Simulation summary

WCo5 [Cmmm] by SevenNet-0 (machine-learned potential) → average volume per atom 11.4 Å3/atom
monoclinic Ba4Cu3Ag3 [P21/m], superlattice period 2 + 2 by r2SCAN meta-GGA → E_f -0.08 eV/atom
monoclinic VPdIr2Pt2 [C2/m], superlattice period 1 + 1 by MACE-MPA-0 (machine-learned potential) → G_VRH 114.0 GPa, isotropic Young's modulus in the Voigt–Reuss–Hill (VRH) scheme 299.5 GPa, highest Γ-point phonon frequency of the simulation cell 196.7 1/cm, νH 0.313, longitudinal wave velocity of the polycrystalline aggregate 4.885 km/s, polycrystalline transverse sound velocity 2.549 km/s
orthorhombic La2VWN4 [Pmmm], superlattice period 3 + 3 by r2SCAN meta-GGA → average volume per atom 14.0 Å3/atom
trigonal BaGaBi [P3m1] by SevenNet-0+D3(BJ) (machine-learned potential) (remark: doubtful: it relaxed to a cell whose proportions differ from the given one's by over 8%) → G_VRH 8.91 GPa, isotropic Young's modulus in the Voigt–Reuss–Hill (VRH) scheme 24.46 GPa, c11 43.14 GPa, c12 26.93 GPa, c13 26.40 GPa, c33 43.66 GPa
tetragonal IrRh2Ga3 [P4/mmm] by PET-OMat-S (machine-learned potential) → bulk modulus B 187 GPa
SnAt2, sheet by HSE06 hybrid DFT → E_vac − E_VBM 5.82 eV
orthorhombic CuAuAgIn [Pmm2], superlattice period 1 + 1 by DFT (PBEsol) → E_f -0.05 eV/atom
VIrNiSi3 [R3m] by DFT (PBEsol) → average volume per atom 14.2 Å3/atom
monoclinic Y2Co3RuSi2Ge2 [Pm], superlattice period 2 + 2 by r2SCAN meta-GGA (remark: doubtful) → maximum local spin moment 0.854 μB
tetragonal Ti4CdAu [P4/mmm], superlattice period 1 + 1 by DFT (PBEsol) → elastic Debye temperature θD 310.2 K
TiNiSi-type MnNiSi by HSE06 hybrid DFT → net magnetization 1.05 μB per atom [observed: saturation moment per atom 0.8733 μB (saturation magnetization)]